DFT results

compound & symmetry & measured & theory & result \\
\hline
CoGa$_{8}$Sm$_{2}$ & P4/mmm & - & PBEsol & crystal density 7.75 g/cm^3; E$_{hull}$ (compound itself excluded from the hull) 22 meV atom⁻¹; N(E$_{F}$) 0.36 per eV per atom \\
In$_{6}$O$_{13}$Ra$_{4}$ & Iba2 & - & a search for surface states (r2SCAN) & calculated extent of unoccupied surface states into the band gap 0.00 eV; calculated band gap narrowing due to occupied surface states 0.06 eV; calculated portion of the bandgap spanned by surface states 0.06 eV \\
β-AlLi & Fd$\bar{3}$m & - & r2SCAN & shear modulus of elasticity 40 GPa; E 94 GPa \\
As$_{2}$Se$_{2}$Te (100) & C2/m & - & band alignment in G0W0 (on r2SCAN's bands) & E$_{vac}$ − E$_{VBM}$ at the G0W0 level 5.42 eV; one-shot GW electron affinity at the most stable facet 4.66 eV \\
NbPdGe & Pnma & - & r2SCAN+rVV10 & E$_{f}$ -0.54 eV per atom \\
Sb$_{4}$Sr$_{3}$ & Fdd2 & - & r2SCAN+rVV10 & calculated E$_{g}$ 0.47 eV \\
Heusler Co2ZrSn & Fm-3m & saturation moment per atom = 0.41 μB & r2SCAN & net magnetic moment μ 0.50 μ_B/atom \\
GdSn$_{2}$Zn & P4/nmm & - & r2SCAN & crystal density 8.10 g/cm^3; E$_{hull}$ (compound itself excluded from the hull) 23 meV atom⁻¹; cohesion energy 3.48 eV per atom; N(E$_{F}$) 0.36 per eV per atom \\
cubic perovskite BaO$_{3}$Ti (211) & - & - & r2SCAN & ionization energy 6.15 eV \\
CLi$_{2}$N$_{2}$ & I4/mmm & - & r2SCAN+rVV10 & single-particle level of the hole polaron measured from the VBM 1.05 eV; stabilisation energy of the self-trapped hole relative to the delocalised hole 0.22 eV \\
In4GeSb2Te & I-4 & - & r2SCAN & V/N 34.0 Å^3/atom \\
Cd$_{2}$Cu$_{3}$O$_{5}$ (001) & Cmmm & - & r2SCAN & ionization energy 4.29 eV \\